C8H10Br2 (C2/c): theory against experiment

Volume: calculated: r2SCAN+rVV10 10.26 Å³/atom | lab: 11.16 Å³/atom (298 K, diffraction)